Computed values

- YbTiWO$_{6}$ (P4mm, no. 99), constrained to the YbSnWO$_{6}$ lattice: DFT-PBE density of states within about 0.2 eV of the Fermi energy 0.737 states/eV per atom
- Mn3SnC (Pm-3m): DFT-PBEsol density of states within about 0.2 eV of the Fermi energy 0.752 states/eV per atom, DOS spin polarization near E$_{F}$ -39.49 %, maximum local spin moment 1.055 Bohr magnetons [measured: ordered moment = 2.5 μB (cubic antiperovskite, for Mn, 6 K, neutron powder diffraction)]
- TiMoS$_{2}$Se$_{2}$ (P3m1, no. 156), constrained to the WMoS$_{2}$Se$_{2}$ lattice: vdW-DF-cx density of states within about 0.2 eV of the Fermi energy 0.260 states/eV per atom
- AlCo (Pm-3m, no. 221), constrained to the TiCo lattice: PW91 density of states within about 0.2 eV of the Fermi energy 0.513 states/eV per atom, avg. Fermi velocity v$_{F}$ 2.559 10⁵ m/s, maximum local spin moment 0.000 Bohr magnetons
- Rh3Ge2Se2 (R-3m), on the lattice of Rh3Pb2Se2: DFT-PBE density of states within about 0.2 eV of the Fermi energy 0.428 states/eV per atom
- RuNiTi$_{2}$ (P4/mmm, no. 123), constrained to the RuNiAl$_{2}$ lattice: DFT-PBEsol density of states within about 0.2 eV of the Fermi energy 0.950 states/eV per atom, avg. Fermi velocity v$_{F}$ 3.106 10⁵ m/s
- ordered Cd$_{0.75}$Mg$_{0.25}$Te (Cmmm, no. 65): r2SCAN+D4 density of states within about 0.2 eV of the Fermi energy 0.234 states/eV per atom
- Ni$_{4}$AgCuSn$_{2}$ (R-3m, no. 166), biaxially strained by +0.8% in the (0001) plane: DFT (LDA) density of states within about 0.2 eV of the Fermi energy 0.582 states/eV per atom
- Mo (Im-3m): DFT-PBE density of states within about 0.2 eV of the Fermi energy 0.615 states/eV per atom, avg. Fermi velocity v$_{F}$ 8.060 10⁵ m/s, isotropic shear modulus μ (Hill approximation) 120.7 GPa, VRH-averaged elastic modulus E 314.8 GPa, C$_{11}$ 469.9 GPa, C$_{12}$ 166.2 GPa [measured: shear modulus = 125 GPa (bcc, polycrystal), Young's modulus = 324 GPa (wire), C11 = 463.7 GPa (bcc, 298 K), C12 = 176 GPa (bcc)]
- Zr3Ag (Pm-3m): DFT-PBE density of states within about 0.2 eV of the Fermi energy 1.371 states/eV per atom, avg. Fermi velocity v$_{F}$ 2.691 10⁵ m/s
- α-Ta2C (P-3m1), -0.5% biaxial strain in the (0001) plane: revPBE (remark: doubtful: the k-mesh, or the interpolation on it, may be too coarse) density of states within about 0.2 eV of the Fermi energy 0.237 states/eV per atom, avg. Fermi velocity v$_{F}$ 4.118 10⁵ m/s
- Sr2TiRuO6 (I4/m), -3.6% biaxial strain in the (100) plane: DFT-PBE (remark: doubtful) density of states within about 0.2 eV of the Fermi energy 0.266 states/eV per atom, strain energy E$_{s}$ 35.36 meV/atom
- NbWS$_{2}$Se$_{2}$ (P-6m2, no. 187): PBE+D3(BJ) density of states within about 0.2 eV of the Fermi energy 0.473 states/eV per atom
- TaSTe (R3m, no. 160): DFT-PBEsol density of states within about 0.2 eV of the Fermi energy 0.967 states/eV per atom, avg. Fermi velocity v$_{F}$ 2.217 10⁵ m/s
- ZrVSiN (R3m, no. 160): DFT-PBE density of states within about 0.2 eV of the Fermi energy 0.629 states/eV per atom, avg. Fermi velocity v$_{F}$ 3.284 10⁵ m/s
- ZrNbC2 (P-6m2): PW91 density of states within about 0.2 eV of the Fermi energy 0.712 states/eV per atom, avg. Fermi velocity v$_{F}$ 2.941 10⁵ m/s